First-principles data

DSH run on YFeB2O6 (space group R-3) (remark: not the ground state) finished: calculated band gap = 6.34 eV
HSE06 run on AlBAsSb (space group Pmm2), -0.5% biaxial strain in the (001) plane finished: calculated band gap = 0.00 eV
DD-RSH-CAM run on LiLaTe2 (space group R-3m) finished: calculated band gap = 1.78 eV
HISS run on ZrCo2In (space group Immm) finished: calculated band gap = 0.00 eV
r2SCAN run on Ag2Al2SeS3 (space group C2) finished: calculated band gap = 2.31 eV
GW (G0W0@HSE06) run on rock-salt ZnO finished: calculated band gap = 3.19 eV; vs measured: ZnO (phase not stated): band gap 3.37 eV (bulk literature value)
HSE06 run on Cu2ZnAsS4 (space group I-42m) finished: calculated band gap = 0.00 eV
HSE06 run on Ti2VWN2 (space group P4mm), at the lattice parameters of Ti2TaWN2 finished: calculated band gap = 0.00 eV
HSE06 run on Mo3W5 (space group Cmmm), on the lattice of Ta3W5 finished: calculated band gap = 0.00 eV
HSE06 run on kesterite CuAgZnSnSe4 finished: calculated band gap = 0.53 eV; vs measured: CuAgZnSnSe4 (alloy, I-4): band gap 1.12 eV (film)
DSH run on Li3NbO4 (space group I4/mmm) finished: calculated band gap = 3.44 eV
HSE06 run on cubic perovskite CsCaCl3 finished: calculated band gap = 6.66 eV
HSE06 run on BeMn3Se4 (space group R3m) (remark: not the ground state) finished: calculated band gap = 1.79 eV
HSE06 run on HfTaNb7 (space group Cm) finished: calculated band gap = 0.00 eV
HSE12 run on SrTl2O2 (space group R-3m) finished: calculated band gap = 2.68 eV
r2SCAN run on Ti2MoNi (space group Fm-3m), on the lattice of Ti2MoAl finished: calculated band gap = 0.00 eV
revPBE0 run on ScInS3 (space group R3c), at the lattice parameters of ScBiS3 finished: calculated band gap = 2.93 eV
MS1 run on NiCu2Al4 (space group I4/mmm) finished: calculated band gap = 0.00 eV
r²SCAN+D3(BJ) run on HP1-SiS2, uniaxial strain ∥ [010]: +2.4% finished: calculated band gap = 3.45 eV
mBJ run on B2AsP (space group R3m), 1/1 superlattice finished: calculated band gap = 1.74 eV
SCAN0 run on GeClI (space group Pnma) finished: calculated band gap = 4.08 eV
HSE06 run on Cu2ZnSnSe4 (space group I-42m) finished: calculated band gap = 0.61 eV; vs measured: Cu2ZnSnSe4 (I-4): band gap 1.04 eV
HSEsol run on Nb5Ni (space group P4/mmm) finished: calculated band gap = 0.00 eV
MN12-SX run on PbGeSi6 (space group R3m) finished: calculated band gap = 0.39 eV